How well do first-principles methods describe RbGe (P-43n)?

Volume
- calculated, r2SCAN+rVV10: 35.16 Å³/atom
- calculated, r²SCAN: 36.29 Å³/atom
- lab: 35.92 Å³/atom (296 K, diffraction)

Density
- calculated, r2SCAN+rVV10: 3.73 g/cm³
- calculated, r²SCAN: 3.61 g/cm³
- lab: 3.63 g/cm³ (cubic)
- lab: 3.66 g/cm³ (cubic, X-ray density)